Calculated properties

Task: estimate the DFT-r2SCAN result for Al1 La3 S7 Zn1 (space group P6₃, no. 173) (for T = 300 K).
Answer: lattice thermal conductivity within one 100 nm grain (a) 1.1 W/(m K), lattice thermal conductivity within one 100 nm grain (b) 1.1 W/(m K) and lattice thermal conductivity within one 100 nm grain (c) 1.7 W/(m K)

Task: estimate the r2SCAN+U+rVV10 result for Co1 F12 O4 S2 Sb2 (space group P1̄, no. 2).
Answer: highest mode slope -1.2 cm-1/GPa, highest mode Gruneisen parameter -0.02, least Gruneisen parameter of modes from 50 cm-1 -0.07 and bulk modulus 16 GPa

Q: What does DFT-r2SCAN give for Al1 Ca1 N3 Si1 (space group P2₁, no. 4)?
A: The rms displacement along one axis at 0 K (Ca) is 0.047 Å, the rms displacement along one axis at 0 K (Al) is 0.042 Å, the rms displacement along one axis at 0 K (Si) is 0.039 Å and the rms displacement along one axis at 0 K (N) is 0.052 Å.

Q: What does DFT-r2SCAN give for Sr2Ti7O16 (space group R-3)?
A: The highest polar longitudinal frequency is 762 cm-1.

Q: What does r2SCAN+rVV10 give for Ba2TiS4 (space group Pnma) (at 300 K)?
A: The lattice thermal conductivity (a) is 0.58 W/(m K), the lattice thermal conductivity (b) is 0.57 W/(m K) and the lattice thermal conductivity (c) is 0.46 W/(m K).

Task: estimate the DFT-r2SCAN result for CuMgRhF6 (space group P42nm).
Answer: electronic permittivity 9.02, ionic permittivity 5.22, refractive index 3.00, birefringence 0.728, reflectance below the gap 0.250 and electronic polarisability 18.5 Å³ per formula unit

Q: What does HSE06+SOC give for electrons as charge carriers in B2 Ga2 O7 Sr1 (space group Cmcm, no. 63)?
A: The Seebeck coefficient at 300 K (doping 1e+18 per cm³) is -384 μV/K, the Seebeck coefficient at 300 K (doping 1e+19 per cm³) is -195 μV/K and the Seebeck coefficient at 300 K (doping 1e+20 per cm³) is -60 μV/K.

Q: What does r2SCAN+rVV10 give for Ag2 Cs2 S4 Ti1 (space group P4₂/mcm, no. 132)?
A: The volume is 27.2 Å³/atom.
In the lab, Ag2 Cs2 S4 Ti1 (P42/mcm) shows a volume of 27.35 Å³/atom (153 K, diffraction).